Calculated properties

According to HSE06, IrPt<sub>4</sub> (I4/m) (uniaxial [110] strain of -1%) (remark: without LO-TO splitting) has a highest zone-center phonon of 182 cm⁻¹.

At the r2SCAN level, Ga<sub>4</sub>AlSb<sub>3</sub>As<sub>2</sub> (Imm2) (remark: without LO-TO splitting) shows a highest zone-center phonon of 327 cm⁻¹.

At the HSE06 level, RuCo<sub>2</sub>GeSi<sub>2</sub> (P4mm) (remark: without LO-TO splitting) shows a highest zone-center phonon of 440 cm⁻¹.

At the PET-MAD-S 1.6 (machine-learned potential) level, RuGe<sub>2</sub> (C2/m) (uniaxial [100] strain of -0.5%) (remark: without LO-TO splitting) shows a highest zone-center phonon of 317 cm⁻¹.

According to r2SCAN, hexagonal gallium(III) sulfide ((0001) in-plane biaxial strain of -1%) (remark: without LO-TO splitting) has a highest zone-center phonon of 408 cm⁻¹. When unstrained Ga2S3 (Cc) is measured, the highest zone-centre phonon is 407 cm⁻¹ (powder, Raman scattering).

At the PBEsol level, YMoGe (P4/nmm) (remark: without LO-TO splitting) shows a highest zone-center phonon of 254 cm⁻¹.

At the PET-OMAD-S (machine-learned potential) level, CaHfN<sub>2</sub> (R-3m) (remark: without LO-TO splitting) shows a highest zone-center phonon of 624 cm⁻¹.

According to r2SCAN, Be<sub>5</sub>Pt (F-43m) ([001]–[110] shear strain: +3.38%) (remark: without LO-TO splitting) has a highest zone-center phonon of 900 cm⁻¹.

According to PBEsol, K2YBiS4 (P2/m) (+2.25% uniaxial strain along [100]) (remark: without LO-TO splitting) has a highest zone-center phonon of 260 cm⁻¹.

According to SevenNet-0 (machine-learned potential), GaB<sub>2</sub>P<sub>3</sub> (P3m1) (remark: without LO-TO splitting) has a highest zone-center phonon of 634 cm⁻¹.

At the vdW-DF2 level, La<sub>2</sub>Rh<sub>3</sub>Ge (R-3m) (remark: without LO-TO splitting) shows a highest zone-center phonon of 203 cm⁻¹.

According to PBEsol, Sc<sub>4</sub>TiO<sub>8</sub> (C2/m) ((010) in-plane biaxial strain of +0.75%) (remark: without LO-TO splitting) has a highest zone-center phonon of 695 cm⁻¹.

At the optB88-vdW level, MoHfSe₂Te₂ (P-3m1) (on the lattice of HfZrSe2Te2) (remark: without LO-TO splitting) shows a highest zone-center phonon of 217 cm⁻¹.

At the r2SCAN level, Ga<sub>2</sub>Al<sub>3</sub>P<sub>4</sub>As (Imm2) ((010) in-plane biaxial strain of -2.4%) (remark: without LO-TO splitting) shows a highest zone-center phonon of 480 cm⁻¹.

According to HSE06, LuMoO4Br (P-1) (+0.8% uniaxial strain along [001]) (remark: without LO-TO splitting) has a highest zone-center phonon of 989 cm⁻¹.

According to r2SCAN, TiIrRhPb (I-4m2) (remark: without LO-TO splitting) has a highest zone-center phonon of 230 cm⁻¹.